{"compound": "PtInGa", "space_group": "P4/nmm", "method": "PET-OMat-S (machine-learned potential)", "cell volume per atom [Å3/atom]": 20.3}
{"compound": "AgInGa5", "space_group": "P4/mmm", "method": "DFT (PBEsol)", "cell volume per atom [Å3/atom]": 19.6}
{"compound": "CuO", "space_group": "Cmce", "system": "+0.5% uniaxial strain along [100]", "method": "DFT (PBEsol)", "cell volume per atom [Å3/atom]": 10.1, "observed": "unstrained CuO (C2/c): volume = 10.13 Å³/atom (diffraction)"}
{"compound": "B3AlN3As", "space_group": "Pmm2", "method": "SCAN+rVV10", "cell volume per atom [Å3/atom]": 9.9}
{"compound": "Ba2InO3F", "space_group": "P4/nmm", "method": "r2SCAN meta-GGA", "cell volume per atom [Å3/atom]": 17.4}
{"compound": "Hf2N", "space_group": "P4_2/mnm", "method": "rev-vdW-DF2", "cell volume per atom [Å3/atom]": 15.3}
{"compound": "C3H6N10Te3", "space_group": "P1", "system": "at 2 GPa", "method": "r²SCAN+D3(BJ)", "cell volume per atom [Å3/atom]": 11.8}
{"compound": "HfSn2TiS8", "space_group": "C2/m", "system": "+3.6% biaxial strain in the (001) plane", "method": "r2SCAN meta-GGA", "cell volume per atom [Å3/atom]": 24.0}
{"compound": "GdSn", "space_group": "Pm-3m", "method": "DFT (PBEsol)", "cell volume per atom [Å3/atom]": 26.6}
{"compound": "CuAlSnSe4", "space_group": "I-4", "method": "PET-MAD-S 1.6 (machine-learned potential)", "cell volume per atom [Å3/atom]": 25.2}
{"compound": "Heusler MnCo2Si", "space_group": "Fm-3m", "system": "-1.2% biaxial strain in the (001) plane", "method": "DFT-LDA", "cell volume per atom [Å3/atom]": 10.3, "observed": "unstrained MnCo2Si (Fm-3m): volume = 11.09 Å³/atom (diffraction)"}
{"compound": "ordered Ba0.5Sr0.5Zr0.5Ti0.5O3", "space_group": "F-43m", "system": "+1.5% uniaxial strain along [001]", "method": "PET-OMAD-S (machine-learned potential)", "cell volume per atom [Å3/atom]": 13.3}